Simulation summary

According to PBE, Zr5Ga3 [I4/mcm] has a net moment of 0.0 μB/atom.
At the LDA level, Re3Tc [P6_3/mmc] shows a depth of absorption at 30.4 nm by TDDFT of 23.9 nm, a depth of absorption at 58.4 nm by TDDFT of 3.9 nm, a reflectance at 30.4 nm by TDDFT of 0.26 % and a reflectance at 58.4 nm by TDDFT of 49.2 %.
According to r2SCAN, Pt4Se2SCl2 [I-4m2] has an energy of formation of -0.5 eV/atom.
At the Boltzmann equation in PET-MAD (on a structure that the potential relaxed and DFT didn't) level, KCaBi [Pnma] (temperature: 300) shows a mean lattice thermal conductivity at 300 K by the Boltzmann equation in a learned potential of 1.20 W/(m K), a lattice thermal conductivity in its best direction at 300 K by the Boltzmann equation in a learned potential of 1.60 W/(m K), a lattice thermal conductivity in its worst direction at 300 K by the Boltzmann equation in a learned potential of 0.90 W/(m K), a ratio of the best direction's lattice thermal conductivity to the worst's at 300 K by the Boltzmann equation in a learned potential of 1.85, a mean lattice thermal conductivity with one isotope of each element at 300 K by the Boltzmann equation in a learned potential of 1.20 W/(m K) and a mean width of the phonons, as a share of their frequency, at 300 K by the Boltzmann equation in a learned potential of 2.2 %.
According to HSE06, Tb2GeTe [R-3m] (remark: 4f levels left out) has a computed band gap of 0.0 eV.
According to r2SCAN, scandium pyrogermanate [C2/c] has a net moment of 0.0 μB/atom.
At the r2SCAN level, SrCaH2 [R-3m] shows a highest vibration at Γ, without the longitudinal shift of 699 cm⁻¹ and a lowest optical vibration of -183 cm⁻¹.
According to r2SCAN+rVV10, K3Li2Th3P4 [R-3m] has a net moment of 0.0 μB/atom.
According to r2SCAN, harmonic, NaLi2AsS4 [I-42m] (element: Na) has a lowest optical phonon at Γ (negative if imaginary) by r2SCAN of 82 cm⁻¹, a highest phonon at Γ without the LO shift by r2SCAN of 413 cm⁻¹, a lowest phonon among the waves that double the cell (negative if imaginary) by r2SCAN of 29 cm⁻¹ and a top of the phonon spectrum by r2SCAN of 461 cm⁻¹.
At the r2SCAN+rVV10 level, RaSnS2 [P-1] shows a density of 5.66 g/cm³ and a cohesive energy of 4.27 eV/atom.
According to r2SCAN, NaZn4N3 [P-3m1] has a density of 5.60 g/cm³, a cohesive energy of 2.73 eV/atom and a states at Fermi level of 0.004 per eV per atom.
According to PBEsol, LaRhIn5 [P4/mmm] has a phonon-limited resistivity at 300 K along the best direction of 11.39 μΩ cm, a ratio of the highest to the lowest resistivity by direction of 1.45, a phonon-limited resistivity at 77 K by Ziman's formula of 2.48 μΩ cm, a rise of the phonon-limited resistivity with temperature at 300 K of 0.35 % per K, a Drude lifetime of the electrons at 300 K of 17.2 fs and a plasma energy in PBEsol of 4.74 eV.
According to r2SCAN+rVV10, LaAl2Ge2 [P-3m1] has an energy of formation of -0.6 eV/atom.
According to r2SCAN, KPd3As4 [P6/mmm] has an energy of formation of -0.3 eV/atom.
At the an independent-particle absorption spectrum (r2SCAN+rVV10, shifted to HSE06's gap) level, wurtzite indium phosphide [P6_3mc] shows a birefringence at 589 nm of 0.073, a refractive index at 589 nm of 3.32 and a computed height of the onset of absorption above the band gap of 0.09 eV. In the lab, InP (F-43m) shows a refractive index of 3.21 (approximate).
At the r2SCAN level, ThCo2B2N [I4/mmm] shows a net moment of 0.0 μB/atom.
At the GW (G0W0 from r2SCAN) level, Rb2ZnGeO4 [Pc] shows a computed band gap of 5.7 eV.
At the r2SCAN+U level, Rb2KCoF6 [Fm-3m] (no spin) shows a volume of 16 Å³/atom.
According to r2SCAN+D4, IrTe6Br3 [R-3c] has a net moment of 0.0 μB/atom.
At the r2SCAN level, La2ZnO4 [I4/mmm] shows a volume of 14 Å³/atom.
At the HSE06 level, RbMgBO3 [P2_13] shows a volume of 14 Å³/atom.
According to r2SCAN+rVV10, ZnIn4Sb5 [I-4] has a volume of 33 Å³/atom.
At the r2SCAN level, Pd5AgSe [P4/mmm] shows a net moment of 0.0 μB/atom.
At the r2SCAN level, NaBiTe2 [R-3m] (temperature: 600, carriers: holes, doping: 19) shows a holes' deformation potential of 1.6 eV and an electronic permittivity, as AMSET was given it of 11.9.
According to r2SCAN, from the elastic constants, RhAsS [Pmn21] has a longitudinal sound speed of a polycrystal of 6.23 km/s, a shear sound speed of a polycrystal of 3.57 km/s and a Debye temperature from the elastic constants of 456 K.
At the r2SCAN level, NbOCl3·H2O [P1] shows a density of 2.45 g/cm³, an energy above competing phases of 7 meV/atom and a cohesive energy of 4.20 eV/atom.
According to r2SCAN, Sc3IF8 [I4mm] (remark: without LO-TO splitting) has a top optical phonon of 624 cm-1.
According to phonons alone in r2SCAN, at 300 K, Y2P [R-3m] has a mean free path of electrons at 300 K in r2SCAN of 5.6 nm.
According to r2SCAN, TaMoAs2 [P-6m2] has a volume of 17 Å³/atom.
According to HSE06, barium germanate [P-1] has a computed least direct gap of 5.20 eV.
According to r2SCAN with spin-orbit coupling, CsLi2TlCl4 [P-4m2] has a valley splitting of the valence edge in r2SCAN of 16 meV.
According to PBEsol, perovskite-type rubidium niobate [Amm2] has a volume of 13 Å³/atom. As measured, it has a volume of 13.63 Å³/atom (300 K, diffraction).